formula  symmetry  theory  remark  result  lab value
InAl₄N₅  I-4  PET-OMat-S (machine-learned potential)  -  c44 152.1 GPa; Voigt-Reuss-Hill Poisson ratio ν_VRH 0.249; empirically predicted hardness HV 15.99 GPa; aggregate compressional wave velocity VP 8.682 km s⁻¹; speed of sound (shear waves, polycrystal) 5.017 km s⁻¹; θD from the mean sound velocity 733.4 K  -
FePt₄Ni₄  I4/mmm  MACE-MPA-0 (machine-learned potential)  -  c44 123.7 GPa; Voigt-Reuss-Hill Poisson ratio ν_VRH 0.325; aggregate compressional wave velocity VP 4.821 km s⁻¹; speed of sound (shear waves, polycrystal) 2.453 km s⁻¹; θD from the mean sound velocity 345.3 K  -
Sc₂RuPd  P4/mmm  PET-MAD-S 1.6 (machine-learned potential)  -  c44 49.99 GPa; Voigt-Reuss-Hill Poisson ratio ν_VRH 0.275; aggregate compressional wave velocity VP 5.111 km s⁻¹; speed of sound (shear waves, polycrystal) 2.847 km s⁻¹; θD from the mean sound velocity 367.2 K  -
MgCu2I4  I-42m  HSE06  -  c44 12.27 GPa; Voigt-Reuss-Hill Poisson ratio ν_VRH 0.304; aggregate compressional wave velocity VP 2.646 km s⁻¹; speed of sound (shear waves, polycrystal) 1.403 km s⁻¹; θD from the mean sound velocity 144.6 K  -
Y₃MnAl₃Ge₂  P-62m  PET-OMat-S (machine-learned potential)  not the ground state  c44 82.21 GPa; Voigt-Reuss-Hill Poisson ratio ν_VRH 0.169; aggregate compressional wave velocity VP 5.298 km s⁻¹; speed of sound (shear waves, polycrystal) 3.344 km s⁻¹; θD from the mean sound velocity 405.6 K  -
FeCoNi  P4/mmm  MEAM (force field)  -  c44 89.57 GPa; Voigt-Reuss-Hill Poisson ratio ν_VRH 0.333; aggregate compressional wave velocity VP 5.897 km s⁻¹; speed of sound (shear waves, polycrystal) 2.949 km s⁻¹; θD from the mean sound velocity 438.5 K  FeCoNi (alloy, Fm-3m): Poisson's ratio 0.34 (isotropic average from single-crystal sound velocities)
Ca4AuZn  P4/mmm  MACE-MPA-0 (machine-learned potential)  -  c44 16.70 GPa; Voigt-Reuss-Hill Poisson ratio ν_VRH 0.245; aggregate compressional wave velocity VP 3.522 km s⁻¹; speed of sound (shear waves, polycrystal) 2.047 km s⁻¹; θD from the mean sound velocity 216.8 K  -
V₄C₃Si  P6₃/mmc  GFN1-xTB (tight binding)  -  c44 68.88 GPa; Voigt-Reuss-Hill Poisson ratio ν_VRH 0.312  -
Ir₂B₃  P6₃/mmc  PET-OMat-S (machine-learned potential)  -  c44 110.0 GPa; Voigt-Reuss-Hill Poisson ratio ν_VRH 0.376; aggregate compressional wave velocity VP 5.229 km s⁻¹; speed of sound (shear waves, polycrystal) 2.334 km s⁻¹; θD from the mean sound velocity 362.4 K  -
chalcopyrite BeSiAs₂  -  MACE-MPA-0+D3(BJ) (machine-learned potential)  -  c44 60.71 GPa; Voigt-Reuss-Hill Poisson ratio ν_VRH 0.282; aggregate compressional wave velocity VP 5.986 km s⁻¹; speed of sound (shear waves, polycrystal) 3.300 km s⁻¹; θD from the mean sound velocity 412.6 K  -
CdHgGeSiP₄  I-4  HSE06  -  c44 57.37 GPa; formation energy referenced to the I-4 phases of Cd₂GeSiP₄ and Hg₂GeSiP₄ -0.074 meV per atom; Voigt-Reuss-Hill Poisson ratio ν_VRH 0.269; aggregate compressional wave velocity VP 5.172 km s⁻¹; speed of sound (shear waves, polycrystal) 2.909 km s⁻¹; θD from the mean sound velocity 345.1 K  -
Al₂PAs  I-42d  HSE06  -  c44 61.89 GPa; Voigt-Reuss-Hill Poisson ratio ν_VRH 0.259; empirically predicted hardness HV 7.253 GPa; aggregate compressional wave velocity VP 6.939 km s⁻¹; speed of sound (shear waves, polycrystal) 3.955 km s⁻¹; θD from the mean sound velocity 469.8 K  -
RbK₂OCl  P4/mbm  MACE-MPA-0+D3(BJ) (machine-learned potential)  -  c44 10.67 GPa; Voigt-Reuss-Hill Poisson ratio ν_VRH 0.281; aggregate compressional wave velocity VP 4.020 km s⁻¹; speed of sound (shear waves, polycrystal) 2.217 km s⁻¹; θD from the mean sound velocity 242.9 K  -
Ti3Ru4Zn  R-3m  PET-MAD-S 1.6 (machine-learned potential)  -  c44 99.45 GPa; Voigt-Reuss-Hill Poisson ratio ν_VRH 0.302; aggregate compressional wave velocity VP 5.655 km s⁻¹; speed of sound (shear waves, polycrystal) 3.010 km s⁻¹; θD from the mean sound velocity 413.9 K  -
TiMo3N4  P3m1  SevenNet-l3i5 (machine-learned potential)  -  c44 67.99 GPa; Voigt-Reuss-Hill Poisson ratio ν_VRH 0.352  -
Sn₃As₂S₆  P-3  PBEsol  -  c44 20.75 GPa; Voigt-Reuss-Hill Poisson ratio ν_VRH 0.359; aggregate compressional wave velocity VP 3.536 km s⁻¹; speed of sound (shear waves, polycrystal) 1.659 km s⁻¹; θD from the mean sound velocity 191.2 K  -
VPO₅  P4/nmm  PBEsol  -  c44 19.60 GPa; Voigt-Reuss-Hill Poisson ratio ν_VRH 0.234; aggregate compressional wave velocity VP 5.632 km s⁻¹; speed of sound (shear waves, polycrystal) 3.318 km s⁻¹; θD from the mean sound velocity 482.4 K  -
ScFe₄Ga₄Al₄  I4/mmm  PET-OMat-S (machine-learned potential)  -  c44 62.75 GPa; Voigt-Reuss-Hill Poisson ratio ν_VRH 0.250  -
RbTlI₂  R-3m  r2SCAN  -  c44 10.89 GPa; Voigt-Reuss-Hill Poisson ratio ν_VRH 0.312; aggregate compressional wave velocity VP 2.113 km s⁻¹; speed of sound (shear waves, polycrystal) 1.105 km s⁻¹; θD from the mean sound velocity 101.7 K  -
ScHfZn₂  Fm-3m  PBEsol  -  c44 81.43 GPa; Voigt-Reuss-Hill Poisson ratio ν_VRH 0.296; aggregate compressional wave velocity VP 4.497 km s⁻¹; speed of sound (shear waves, polycrystal) 2.419 km s⁻¹; θD from the mean sound velocity 309.3 K  -
hexagonal perovskite BaNiO₃  -  HSE06  -  c44 2.33 GPa; Voigt-Reuss-Hill Poisson ratio ν_VRH 0.382  -
KAgC₂  P4/mmm  r2SCAN  -  c44 2.24 GPa; Voigt-Reuss-Hill Poisson ratio ν_VRH 0.293  -
Co₅NiCu₄  P3m1  PET-OMat-S (machine-learned potential)  -  c44 53.46 GPa; Voigt-Reuss-Hill Poisson ratio ν_VRH 0.316  -
tetragonal H₄NI  -  PET-MAD-S 1.6+D3(BJ) (machine-learned potential)  -  c44 11.52 GPa; Voigt-Reuss-Hill Poisson ratio ν_VRH 0.285  -
BaCu2P2  I4/mmm  MACE-MPA-0 (machine-learned potential)  -  c44 30.40 GPa; Voigt-Reuss-Hill Poisson ratio ν_VRH 0.292; aggregate compressional wave velocity VP 4.148 km s⁻¹; speed of sound (shear waves, polycrystal) 2.248 km s⁻¹; θD from the mean sound velocity 276.5 K  -
Mg3CuAl3Ge2  P-62m  PET-OMat-S (machine-learned potential)  -  c44 31.72 GPa; Voigt-Reuss-Hill Poisson ratio ν_VRH 0.290; aggregate compressional wave velocity VP 5.497 km s⁻¹; speed of sound (shear waves, polycrystal) 2.988 km s⁻¹; θD from the mean sound velocity 380.9 K  -
Ta₃WMo₂  P4/mmm  SevenNet-0 (machine-learned potential)  -  c44 38.90 GPa; Voigt-Reuss-Hill Poisson ratio ν_VRH 0.417; aggregate compressional wave velocity VP 4.438 km s⁻¹; speed of sound (shear waves, polycrystal) 1.674 km s⁻¹; θD from the mean sound velocity 219.9 K  -
BaBi2O6  P-31m  MACE-MPA-0 (machine-learned potential)  -  c44 21.18 GPa; Voigt-Reuss-Hill Poisson ratio ν_VRH 0.323; aggregate compressional wave velocity VP 3.818 km s⁻¹; speed of sound (shear waves, polycrystal) 1.952 km s⁻¹; θD from the mean sound velocity 245.9 K  -
TaMoSi  P-62m  PET-OMat-S (machine-learned potential)  -  c44 140.2 GPa; Voigt-Reuss-Hill Poisson ratio ν_VRH 0.266; aggregate compressional wave velocity VP 5.878 km s⁻¹; speed of sound (shear waves, polycrystal) 3.321 km s⁻¹; θD from the mean sound velocity 441.7 K  -
Nb2W2O11  R-3m  PET-OMat-S+D3(BJ) (machine-learned potential)  -  c44 11.09 GPa; Voigt-Reuss-Hill Poisson ratio ν_VRH 0.320  -
In₂Ga₃Al₂P₇  R3m  PET-OMat-S (machine-learned potential)  -  c44 36.66 GPa; Voigt-Reuss-Hill Poisson ratio ν_VRH 0.258; empirically predicted hardness HV 6.255 GPa  -
Pt2AgSe3  P-3m1  SOGGA  -  c44 24.09 GPa; Voigt-Reuss-Hill Poisson ratio ν_VRH 0.351; aggregate compressional wave velocity VP 3.180 km s⁻¹; speed of sound (shear waves, polycrystal) 1.522 km s⁻¹; θD from the mean sound velocity 189.2 K  -